NaCl-type ThSb | r2SCAN | width of the hyperbolic range of photon energy 0.00 eV | chroma C* 11 | lightness L* 62 | redness a* -2 | yellowness b* -11 | least plasma energy over polarisations 4.84 eV
Li6Au7Al16 [Fm-3m] | PBEsol | formation energy -0.34 eV/atom
Hf3SnC2 [P63/mmc] | r2SCAN | net magnetic moment 0.00 μB/atom
rock-salt NiH | PBEsol, Reuss's bound at 300 K | Reuss bulk modulus at 300 K by PBEsol 196 GPa; vs experiment: bulk modulus = 191 GPa (gamma2, fcc metal lattice with octahedral H (rocksalt), powder, 300 K, x-ray diffraction equation of state)
orthorhombic Ca2YOF5 [Imm2, orthorhombic] | PBEsol | highest zone-centre line's slope with pressure 5.28 cm⁻¹ per GPa | highest zone-centre line's Grüneisen parameter 1.10 | highest Raman-active line's slope with pressure 5.28 cm⁻¹ per GPa | least Grüneisen parameter of a zone-centre line above 50 cm⁻¹ 1.10 | bulk modulus under hydrostatic pressure 101 GPa | highest vibration at Γ, without the longitudinal shift 486 cm⁻¹
tetragonal Rb2MgCl4 [I4/mmm, tetragonal] | r2SCAN+rVV10 | volume 28.2 Å³/atom
tetragonal Na2CaHg [P4mm, tetragonal] | r2SCAN+rVV10 | density 3.76 g/cm³ | energy above competing phases 29 meV/atom | cohesive energy 1.58 eV/atom | states at Fermi level 0.50 per eV per atom
trigonal NaCu2S2 [P-3m1, trigonal] | r2SCAN+rVV10, for the best-conducting or the mean polarisation | energy of the lowest plasmon for the best-conducting or the mean polarisation 1.65 eV
hexagonal Ta3PTe3 [P6_3/m, hexagonal] | r2SCAN | formation energy -0.54 eV/atom
Ca2Al2O5 [Ima2] | G0W0 from r2SCAN | least direct gap by G0W0 from r2SCAN 6.40 eV | excess of the least direct gap over the band gap by G0W0 from r2SCAN 0.00 eV
orthorhombic NaAgTe [Pnma, orthorhombic] | DD-RSH-CAM with spin-orbit coupling | calculated excess of the least direct gap over the band gap by DD-RSH-CAM 0.00 eV
InSe [Pnnm] | HSE06 | calculated least direct gap 1.86 eV; vs experiment: InSe (hexagonal layered): smallest direct gap = 1.4 eV